Calculated properties

According to PET-OMat-S (machine-learned potential), rock-salt strontium monoselenide (Fm-3m) has a V/N of 31 Å³/atom. When SrSe (Fm-3m) is measured, the volume is 30.23 Å³/atom (diffraction).

At the LDA level, TiO2 (Pnma) (remark: doubtful: it includes the strain energy of another functional's geometry) shows a formation enthalpy of -3.3 eV/atom. In the lab, TiO2 (phase not stated) shows a formation enthalpy of -944.7 kJ/mol (298 K).

At the PET-MAD-S 1.6 (machine-learned potential) level, Pb3Si5Ge8 (Pmm2) shows a lowest optical phonon frequency at Γ (imaginary shown as negative) of 23.28 cm⁻¹.

According to PBE, HfMoN2 (P-6m2) (+0.8% biaxial strain in the (10-10) plane) has a density of electronic states g(E) within roughly 0.2 eV on either side of the Fermi level of 0.279 states/eV per atom and an average electron speed at the Fermi level of 2.346 10⁵ m/s.

At the PBEsol level, a two-dimensional structure of Mn2S2Se shows a density of electronic states g(E) within roughly 0.2 eV on either side of the Fermi level of 0.480 states/eV per atom and a maximum spin magnetic moment on a single atom of 3.666 Bohr magnetons.

According to CHGNet 0.3.0 (machine-learned potential), PdPt3 (Cmmm) (-1% uniaxial strain along [100]) has an E_strained − E_unstrained of 0.409 meV/atom and a uniaxial stress σ (positive in tension) of -0.700 GPa.

At the LDA level, NbReTe4 (P3m1) shows a net magnetization of 0.1 Bohr magnetons per atom.

According to PBE, In8N7As (Cm) has a V/N of 17 Å³/atom.

According to SevenNet-0+D3(BJ) (machine-learned potential), Al3As2Sb (P3m1) (-1% biaxial strain in the (0001) plane) has a V/N of 24 Å³/atom.

At the MACE-MPA-0 (machine-learned potential) level, Ta4CoNi3Si4 (Pm) shows a Voigt–Reuss–Hill shear modulus of 115.7 GPa, a polycrystalline Young's modulus (Hill) of 300.1 GPa, a ν (Hill average) of 0.297, a polycrystalline longitudinal elastic wave velocity vl of 6.005 km s⁻¹, a speed of sound (shear waves, polycrystal) of 3.224 km s⁻¹ and a Debye temperature derived from elastic moduli of 452.1 K.

At the PET-OMat-S (machine-learned potential) level, ScMg4Ca (P-6m2) shows a V/N of 26 Å³/atom.

According to PBE, lithium bismuthate (LiBiO3) (R-3c) (+2% biaxial strain in the (0001) plane) has a calculated lowest direct bandgap of 0.532 eV. Measurements on unstrained LiBiO3 (Pccn) find an optical gap of 1.7 eV (diffuse reflectance).

According to MACE-MPA-0 (machine-learned potential), Pd2NiPtGe4 (Pm) has a formation enthalpy of -0.4 eV/atom.

According to LDA, ordered Ta0.5Nb0.5V2 (F-43m) (on the lattice of TaNbCr4) has a density of electronic states g(E) within roughly 0.2 eV on either side of the Fermi level of 1.311 states/eV per atom.

According to PBE, zinc telluride (ZnTe) (F-43m) (+1.2% biaxial strain in the (001) plane) has a V/N of 30 Å³/atom. In experiments on unstrained ZnTe (F-43m), the volume is 28.08 Å³/atom (diffraction).

At the PBEsol level, AuTlNAs (R3m) (at 3 GPa) shows a V/N of 20 Å³/atom.